Computed values

Q: What does DFT-PBEsol give for cubic PbSrInSbO6 (F-43m)?
A: The lowest zone-centre optic mode frequency (negative when imaginary) is -181.0 cm-1, the ε∞ (isotropic average) is 5.237, the long-wavelength refractive index n∞ averaged over polarisation directions is 2.288 and the birefringence (ne − no) is 0.000.

Measurements on unstrained HfSiO4 (I41/amd) find a volume of 10.73 Å³/atom (diffraction).
Q: What does SCAN+rVV10 give for cubic hafnium orthosilicate (HfSiO4) (F-43m) (uniaxially strained by -2.4% along [110])?
A: The volume per atom is 22.4 Å³ per atom.

Q: What does DFT-PBEsol give for Ag2HgSiS3Se (Cm)?
A: The S-wave velocity of the polycrystalline material is 1.705 km/s and the elastic Debye temperature θD is 202.9 K.

Q: What does DFT-r2SCAN give for Ga3B3As4Bi2 (P3m1) (+4.5% uniaxial strain along [11-20])?
A: The strain energy is 15.97 meV atom⁻¹ and the applied uniaxial stress (σ > 0 for tension) is 5.465 GPa.

Task: estimate the DFT-r2SCAN result for tetragonal FeCoNi2 (I4/mmm) (+1.2% biaxial strain parallel to (001)).
Answer: density of electronic states g(E) within roughly 0.2 eV on either side of the Fermi level 0.589 states/eV per atom, Fermi velocity averaged over the Fermi surface 4.193 10⁵ m/s, spin polarisation in the vicinity of the Fermi level -53.45 %, largest atomic spin magnetic moment 2.997 μB, strain energy 3.009 meV atom⁻¹ and mean in-plane stress σ∥ (positive = tensile) 3.566 GPa

Task: estimate the DFT-r2SCAN result for monoclinic MgHfNbC (P2/m).
Answer: bulk modulus 110 GPa

Q: What does r2SCAN+D3(BJ)-ATM give for orthorhombic AgTeS2 (Pmn2_1) (under 3 GPa pressure)?
A: The density of electronic states g(E) within roughly 0.2 eV on either side of the Fermi level is 0.220 states/eV per atom.

Task: estimate the DFT (LDA) result for rhombohedral CoAg (R-3m) (under 2 GPa pressure).
Answer: total magnetic moment per atom 0.82 Bohr magnetons per atom

Q: What does MACE-MPA-0 (machine-learned potential) give for hexagonal Hf6Bi2P (P-62m) (remark: without LO-TO splitting)?
A: The maximum zone-center phonon frequency (no LO-TO splitting) is 385 cm-1.

Task: estimate the BEEF-vdW result for tetragonal Cu4Ru2NiAl9 (P4mm).
Answer: volume per atom 13.7 Å³ per atom

Task: estimate the DFT (LDA) result for cubic Zn6InO8 (Fm-3m) (with the lattice vectors of Cu6InO8) (remark: doubtful: the average over energy may be far from the value at the Fermi level itself, and can even change the other way).
Answer: density of electronic states g(E) within roughly 0.4 eV on either side of the Fermi level 0.298 states/eV per atom

Task: estimate the SCAN result for orthorhombic PtNO2F6 (Cmmm).
Answer: largest atomic spin magnetic moment 0.525 μB

Task: estimate the DFT-PBEsol result for tetragonal Ni9ZnP2 (P4/mmm).
Answer: ΔHf -0.31 eV atom⁻¹

Task: estimate the DFT-PBEsol result for Ru5Pt2Si2Ge2 (P3m1).
Answer: ΔHf -0.22 eV atom⁻¹

Q: What does PET-OMAD-S (machine-learned potential) give for CsRhS2 (R3m)?
A: The bulk modulus is 69 GPa.

Q: What does DFT-HSE06 give for monoclinic Ni3AgSn2Sb (Cm)?
A: The volume per atom is 17.2 Å³ per atom.

Q: What does PBEsol+D3 give for tetragonal RbCuC2 (P4_2/mmc) (remark: doubtful)?
A: The mh* (harmonic average over directions) is 1.046 mₑ.

Task: estimate the DFT-r2SCAN result for trigonal RbAgPtF6 (P312).
Answer: bulk modulus 24 GPa

Task: estimate the mBEEF result for tetragonal Nb2TaAl (P4/mmm).
Answer: density of electronic states g(E) within roughly 0.2 eV on either side of the Fermi level 0.655 states/eV per atom and Fermi velocity averaged over the Fermi surface 3.489 10⁵ m/s

Task: estimate the PBEsol+DMFT result for monoclinic HfVO4 (C2/m) (+2.4% biaxial strain parallel to (001)).
Answer: highest long-lived on-site d-electron moment in the paramagnetic (PM) phase 1.016 μB and largest instantaneous d-shell magnetic moment 1.571 μB

Q: What does PBEsol+DMFT give for L12 Fe3Ge (uniaxially strained by -2% along [001])?
A: The theoretical energy gap is 0.00 eV.

Q: What does PET-MAD-S 1.6 (machine-learned potential) give for monoclinic Ag2CuSiSTe3 (Cm)?
A: The polycrystalline shear modulus in the Voigt-Reuss-Hill approximation is 16.13 GPa, the E_Hill is 43.81 GPa, the Poisson's ratio (Voigt–Reuss–Hill average) is 0.358, the polycrystalline P-wave velocity is 3.583 km/s, the S-wave velocity of the polycrystalline material is 1.683 km/s and the elastic Debye temperature θD is 189.6 K.

Task: estimate the LDA (VWN) result for V3GaC (Pm-3m) (on the lattice of Ti3GaC).
Answer: density of electronic states g(E) within roughly 0.2 eV on either side of the Fermi level 1.557 states/eV per atom, spin polarisation in the vicinity of the Fermi level 2.84 % and largest atomic spin magnetic moment 0.294 μB

Experimentally, CdSe (F-43m) has an electron mass of 0.119 m_e (film, doped, 10.5 nm, 4.2 K, cyclotron resonance).
Q: What does GLLB-SC give for zinc-blende cadmium selenide (uniaxially strained by +0.75% along [111])?
A: The CBM effective mass is 0.09 mₑ.

Q: What does HSE06+D3 give for Li2BiSbS2Cl4 (Amm2)?
A: The volume per atom is 21.8 Å³ per atom.

Q: What does DFT-PBEsol give for Cr2CdC (Cm) (spins parallel)?
A: The density of electronic states g(E) within roughly 0.4 eV on either side of the Fermi level is 0.883 states/eV per atom and the spin polarisation in the vicinity of the Fermi level is 1.58 %.

Task: estimate the MS-B86bl result for tetragonal Ti4CrMoCo2 (P4/mmm).
Answer: total magnetic moment per atom 0.36 Bohr magnetons per atom

Task: estimate the r2SCAN+D3(BJ) result for trigonal HfPtVS6 (P312).
Answer: spin polarisation in the vicinity of the Fermi level 99.78 % and largest atomic spin magnetic moment 1.246 μB

Task: estimate the SCAN result for LiNbIrAl (P-43m) (remark: doubtful: it includes the strain energy of another functional's geometry).
Answer: ΔHf -0.47 eV atom⁻¹

Q: What does DFT-PBEsol give for cubic RbRaF6 (Pm-3) (remark: doubtful: the cells may differ in a second way, such as a distortion that only some of them made, so their differences needn't come from the stated change)?
A: The density of electronic states g(E) within roughly 0.4 eV on either side of the Fermi level is 0.991 states/eV per atom.

Q: What does SevenNet-l3i5 (machine-learned potential) give for tetragonal Pb2HgSeTe2 (I4/mmm)?
A: The volume per atom is 33.0 Å³ per atom.

Q: What does r2SCAN+rVV10 give for trigonal Mo3Co4Sn2 (P-3m1) (shear strain of +2.25% between the [1-100] and [0001] directions)?
A: The total magnetic moment per atom is 0.81 Bohr magnetons per atom.